How well do first-principles methods describe K7TaAs4 (Pmn21)?

### Volume
| source | value | notes |
|---|---|---|
| r2SCAN+rVV10 | 31.58 Å³/atom | calculated |
| HSEsol | 31.69 Å³/atom | calculated |
| r2SCAN meta-GGA | 32.45 Å³/atom | calculated |
| expt. | 32.23 Å³/atom | diffraction |

### Band gap
| source | value | notes |
|---|---|---|
| HSEsol | 1.79 eV | calculated |
| HSE06 hybrid DFT | 1.88 eV | calculated |
| r2SCAN+rVV10 | 1.63 eV | calculated |
| r2SCAN meta-GGA | 1.59 eV | calculated |
| expt. | 1.8 eV | - |